We ran hybrid DFT (HSE06) on PtO (space group P42/mmc, No. 131) and found that its calculated smallest direct gap is 0.947 eV.
When AlGaInAs3 (space group P3m1, No. 156) is calculated with hybrid DFT (HSE06), the calculated smallest direct gap is 0.523 eV.
When Pb2STe (space group Pm, No. 6) is calculated with HSEsol, the calculated smallest direct gap is 0.779 eV.
We ran HSE06@PBE on Ga2AlSbAs2 (space group Cm) (-2% biaxial strain in the (001) plane) and found that its calculated smallest direct gap is 1.336 eV.
We ran HSEsol on a free-standing 2D crystal of Sb2SeTe2 (remark: doubtful: the step to a band edge, which was taken from another method's bands, may not hold here) and found that its calculated smallest direct gap is 1.215 eV.
We ran HSE06@PBE on MgCdBaTeO6 (space group F-43m, No. 216) and found that its calculated smallest direct gap is 1.880 eV.
When β-GaS (space group P63/mmc, No. 194) is calculated with PBE+D3(BJ), the calculated smallest direct gap is 1.589 eV. When it is measured, the smallest direct gap is 3.1 eV (hexagonal layered).
We ran LAK on a sheet of B2PN (-1.6% uniaxial strain along a shortest lattice vector) and found that its calculated smallest direct gap is 1.865 eV.
When VTaO5 (space group I4mm, No. 107) (4 GPa) is calculated with DFT (PBE) (remark: doubtful: the gap is so narrow that the bands may be crossed or inverted), the calculated smallest direct gap is 0.123 eV.
When SnSi2O6 (space group C2, No. 5) is calculated with HSE06@PBE, the calculated smallest direct gap is 5.497 eV.
We ran HSE06@PBE on SnGe3O8 (space group Immm, No. 71) and found that its calculated smallest direct gap is 2.998 eV.
When Ge5SiN8 (space group F-43m, No. 216) ((001)-plane biaxial strain: -3%) is calculated with HSE06@PBE, the calculated smallest direct gap is 2.847 eV.
We ran SCAN on Zn2SSe (space group P3m1, No. 156) ((0001)-plane biaxial strain: +1.5%) and found that its calculated smallest direct gap is 1.831 eV.
We ran DFT-LDA on AlGa5As6 (space group R3, No. 146) ((0001)-plane biaxial strain: +1.2%) (remark: doubtful: the gap is so narrow that the bands may be crossed or inverted) and found that its calculated smallest direct gap is 0.030 eV.
When a free-standing 2D crystal of Sc2SnSe2Te2 is calculated with rVV10 (remark: doubtful: the gap is so narrow that the bands may be crossed or inverted), the calculated smallest direct gap is 0.622 eV.
We ran HSE06@PBE on Li2GeO3 (space group Cmc21, No. 36) and found that its calculated smallest direct gap is 5.600 eV. Experiment gives Li2GeO3 (Cmc21) an optical gap of 6.0 eV.
We ran HSE06@PBE on AlGaAsSb (space group P3m1, No. 156) and found that its calculated smallest direct gap is 0.868 eV.
We ran WC on YLuSi2O7 (space group C2) and found that its calculated smallest direct gap is 4.762 eV.
When BaAl2HfO6 (space group P4/mmm) is calculated with hybrid DFT (HSE06), the calculated smallest direct gap is 3.900 eV.
When AlGaAs2 (space group P-4m2, No. 115) ((001) in-plane biaxial strain of -4.5%, no out-of-plane cell relaxation) is calculated with HSE06@PBE, the calculated smallest direct gap is 2.034 eV.
When WO3 (space group Pm-3m, No. 221) (+1.6% uniaxial strain parallel to [001]) is calculated with PBE0@PBE, the calculated smallest direct gap is 3.758 eV. Experimentally, unstrained WO3 (P21/c) has a smallest direct gap of 3.5 eV (direct optical gap, photoelectrochemical).
When InCu2ScO4 (space group C2/m, No. 12) is calculated with DFT (PBEsol), the calculated smallest direct gap is 1.246 eV.
When TiHfO4 (space group I-4m2, No. 119) is calculated with GW (G0W0@PBE), the calculated smallest direct gap is 4.265 eV.
When Sr2GaSbO6 (space group Fm-3m) is calculated with hybrid DFT (HSE06), the calculated smallest direct gap is 2.810 eV.